{"compound": "ordered Hf0.25Zr0.75Se2", "space_group": "C2/m", "system": "under uniaxial strain of +1.2% in the [100] direction", "method": "DFT (PBEsol)", "volume [Å³/atom]": 25.0}
{"compound": "ordered W0.8Mo0.2C", "space_group": "Cm", "system": "10 GPa", "method": "PET-MAD-S 1.6 (machine-learned potential)", "volume [Å³/atom]": 10.2}
{"compound": "YScO3", "space_group": "R32", "method": "DFT (PBEsol)", "volume [Å³/atom]": 12.9}
{"compound": "Cs2SnI6", "space_group": "Fm-3m", "system": "under uniaxial strain of +2% in the [001] direction", "method": "PBE+D3(BJ)", "volume [Å³/atom]": 44.7, "observed": "unstrained Cs2SnI6 (Fm-3m): volume = 43.67 Å³/atom (293 K, diffraction)"}
{"compound": "GaAl3As2N6", "space_group": "P3m1", "method": "DFT (PBE)", "volume [Å³/atom]": 12.9}
{"compound": "RuCoNi2Si8", "space_group": "P2/m", "system": "+2.4% (001) biaxial strain", "method": "PET-OMat-S (machine-learned potential)", "volume [Å³/atom]": 14.0}
{"compound": "GaCdInO4", "space_group": "R3m", "system": "7.5 GPa", "method": "DFT (r2SCAN)", "volume [Å³/atom]": 12.2}
{"compound": "Ba2La2MnO6", "space_group": "I4/mmm", "system": "under uniaxial strain of -1.5% in the [110] direction", "method": "DFT (PBEsol)", "volume [Å³/atom]": 16.4}
{"compound": "Ta2MoC3", "space_group": "I4/mmm", "system": "under uniaxial strain of -2% in the [100] direction", "method": "PET-OMat-S (machine-learned potential)", "volume [Å³/atom]": 10.9}
{"compound": "KScCd2F8", "space_group": "Cm", "system": "under uniaxial strain of -1.5% in the [010] direction", "method": "DFT (PBE)", "volume [Å³/atom]": 19.6}
{"compound": "tausonite (SrTiO3)", "method": "DFT (r2SCAN)", "volume [Å³/atom]": 11.9, "observed": "volume = 11.91 Å³/atom (diffraction)"}
{"compound": "TiSiC2", "space_group": "R3m", "system": "-1% (0001) biaxial strain", "method": "PET-MAD-S 1.6+D3(BJ) (machine-learned potential)", "volume [Å³/atom]": 11.4}
{"compound": "Zr6NiTe2", "space_group": "P-62m", "system": "+1.2% biaxial strain in the (0001) plane", "method": "SevenNet-0 (machine-learned potential)", "volume [Å³/atom]": 21.6}
{"compound": "Ti2CO2", "space_group": "I-4m2", "method": "PBE+D3(BJ)", "volume [Å³/atom]": 12.6}
{"compound": "rock-salt AgCl", "space_group": "Fm-3m", "system": "under uniaxial strain of -1.5% in the [110] direction", "method": "DFT-LDA", "volume [Å³/atom]": 19.4, "observed": "unstrained AgCl (Fm-3m): volume = 21.33 Å³/atom (diffraction)"}
{"compound": "RbLiClBr", "space_group": "R3m", "method": "DFT (PBEsol)", "volume [Å³/atom]": 26.8}
{"compound": "MoCu5", "space_group": "R-3c", "system": "+3% (0001) biaxial strain", "method": "DFT-LDA", "volume [Å³/atom]": 12.2}
{"compound": "Ta2O5", "space_group": "I4/mmm", "method": "CHGNet 0.3.0 (machine-learned potential)", "volume [Å³/atom]": 19.2, "observed": "Ta2O5 (Pmmm): volume = 12.73 Å³/atom (diffraction)"}
{"compound": "KPb2AsF2", "space_group": "P-6m2", "system": "2 GPa", "method": "PW91", "volume [Å³/atom]": 23.0}
{"compound": "AlBAsSb", "space_group": "R3m", "method": "DFT-LDA", "volume [Å³/atom]": 18.8}
{"compound": "Mg2ZnO3", "space_group": "P63/mmc", "method": "DFT (PBEsol)", "volume [Å³/atom]": 11.1}
{"compound": "AgIn", "space_group": "C2/m", "system": "-2.4% biaxial strain in the (001) plane", "method": "DFT (PBEsol)", "volume [Å³/atom]": 19.6}
{"compound": "cubic SrZrO3", "system": "+2% (111) biaxial strain", "method": "MACE-MPA-0 (machine-learned potential)", "volume [Å³/atom]": 15.1, "observed": "unstrained SrZrO3 (Pnma): volume = 13.79 Å³/atom (diffraction)"}
{"compound": "KH2PO3S", "space_group": "Cm", "system": "+3% (100) biaxial strain", "method": "PET-OMat-S+D3(BJ) (machine-learned potential)", "volume [Å³/atom]": 14.6, "observed": "unstrained KH2PO3S (Cm): volume = 14.40 Å³/atom (293 K, diffraction)"}
{"compound": "In4TeSe2S", "space_group": "P3m1", "method": "PBE+D3", "volume [Å³/atom]": 30.9}
{"compound": "TiVO4", "space_group": "I-4m2", "system": "under uniaxial strain of -3.6% in the [001] direction", "method": "DFT (PBE)", "volume [Å³/atom]": 11.2}
{"compound": "Ag2LaPS4", "space_group": "C2/m", "method": "DFT (PBEsol)", "volume [Å³/atom]": 19.2}
{"compound": "RbIn3C5", "space_group": "Amm2", "method": "DFT (PBEsol)", "volume [Å³/atom]": 26.3}
{"compound": "LiAgAuSn", "space_group": "F-43m", "method": "PET-OMat-S (machine-learned potential)", "volume [Å³/atom]": 18.5}
{"compound": "Ag5FBr4", "space_group": "I4/mmm", "system": "6 GPa", "method": "PET-MAD-S 1.6 (machine-learned potential)", "volume [Å³/atom]": 21.3}
{"compound": "CaPtCdSn", "space_group": "Amm2", "method": "DFT (PBEsol)", "volume [Å³/atom]": 21.9}
{"compound": "Zr2CN", "space_group": "P4/mmm", "method": "AM05", "volume [Å³/atom]": 12.3}